Calculated properties

Calculations on Hf2ZrCN2 (I4/mmm) (-2.4% biaxial strain in the (001) plane) with GGA-PBE yield a length of lattice vector a of 3.167 angstrom, a c lattice constant of 14.01 angstrom, a D_calc of 11.54 g cm⁻³, a mean distance to the closest neighbouring atom of 2.242 angstrom, a shortest C–neighbor distance in the first coordination shell of 2.239 angstrom and a maximum distance from C to its first-shell neighbors of 2.276 angstrom.
With PBE+U, we obtain for VCa3NaO6 (R-3c) a length of lattice vector a of 9.190 angstrom and a c lattice constant of 11.19 angstrom.
With GGA-PBEsol, we obtain for Co2IrTiSi4 (Pm) (under an applied pressure of 12 GPa) a length of lattice vector a of 5.014 angstrom, a b-axis lattice constant of 3.631 angstrom, a c lattice constant of 5.603 angstrom, a D_calc of 8.330 g cm⁻³, a mean distance to the closest neighbouring atom of 2.372 angstrom and a shortest Ti–neighbor distance in the first coordination shell of 2.454 angstrom.
Calculations on ordered Cd0.4Zn0.6S (R3m) ((0001) in-plane biaxial strain of +1.2%) with GGA-PBEsol yield a length of lattice vector a of 3.953 angstrom, a c lattice constant of 48.08 angstrom, a D_calc of 4.450 g cm⁻³, a mean distance to the closest neighbouring atom of 2.365 angstrom, a shortest S–neighbor distance in the first coordination shell of 2.313 angstrom and a maximum distance from S to its first-shell neighbors of 2.518 angstrom.
Calculations on ZrHfSr2O6 (Fm-3m) (under an applied pressure of 3 GPa) with r²SCAN yield a length of lattice vector a of 8.211 angstrom, a D_calc of 6.491 g cm⁻³ and a mean distance to the closest neighbouring atom of 2.216 angstrom.
Calculations on Zn3Cd2S4Se (R3m) ((0001) in-plane biaxial strain of -1.2%) with GGA-PBEsol yield a length of lattice vector a of 3.885 angstrom, a c lattice constant of 49.60 angstrom, a D_calc of 4.827 g cm⁻³, a mean distance to the closest neighbouring atom of 2.379 angstrom, a shortest S–neighbor distance in the first coordination shell of 2.311 angstrom and a maximum distance from S to its first-shell neighbors of 2.496 angstrom.
With GGA-PBEsol, we obtain for BaNiSTe (Pmm2) (remark: doubtful) a length of lattice vector a of 4.543 angstrom.
With GGA-PBEsol, we obtain for TiZrHf2O8 (I-42m) a length of lattice vector a of 5.006 angstrom, a c lattice constant of 10.35 angstrom, a D_calc of 7.994 g cm⁻³ and a mean distance to the closest neighbouring atom of 1.975 angstrom.
As measured, NiGe (Pnma) has a = 5.4, b = 3.45, c = 5.85 Å (powder, X-ray diffraction, on the paper's own axes). With GGA-PBE, we obtain for orthorhombic NiGe (Pnma) (under an applied pressure of 9 GPa) a length of lattice vector a of 5.317 angstrom, a b-axis lattice constant of 3.419 angstrom, a c lattice constant of 5.700 angstrom, a D_calc of 8.418 g cm⁻³, a mean distance to the closest neighbouring atom of 2.323 angstrom and a shortest Ni–neighbor distance in the first coordination shell of 2.323 angstrom.
With GGA-PBEsol, we obtain for Rh5PtB6 (R32) (+1% biaxial strain in the (0001) plane) a length of lattice vector a of 5.985 angstrom, a c lattice constant of 11.78 angstrom, a D_calc of 10.56 g cm⁻³, a mean distance to the closest neighbouring atom of 2.074 angstrom, a shortest Rh–neighbor distance in the first coordination shell of 2.193 angstrom and a maximum distance from Rh to its first-shell neighbors of 2.231 angstrom.
With GGA-PBEsol, we obtain for SnPbAg2Te4 (I-4) ((001) in-plane biaxial strain of +0.8%) a length of lattice vector a of 6.565 angstrom, a c lattice constant of 13.27 angstrom, a D_calc of 6.111 g cm⁻³, a mean distance to the closest neighbouring atom of 2.804 angstrom, a shortest Te–neighbor distance in the first coordination shell of 2.748 angstrom and a maximum distance from Te to its first-shell neighbors of 3.108 angstrom.
As measured, unstrained KCdSb (tetragonal, P4/nmm) has a = 4.778, c = 8.277 Å (powder XRD). With GGA-PBEsol, we obtain for KCdSb (P4/nmm) (+3% biaxial strain in the (001) plane) a length of lattice vector a of 4.931 angstrom, a c lattice constant of 7.968 angstrom, a D_calc of 4.684 g cm⁻³, a mean distance to the closest neighbouring atom of 3.192 angstrom, a shortest Sb–neighbor distance in the first coordination shell of 2.972 angstrom and a maximum distance from Sb to its first-shell neighbors of 2.972 angstrom.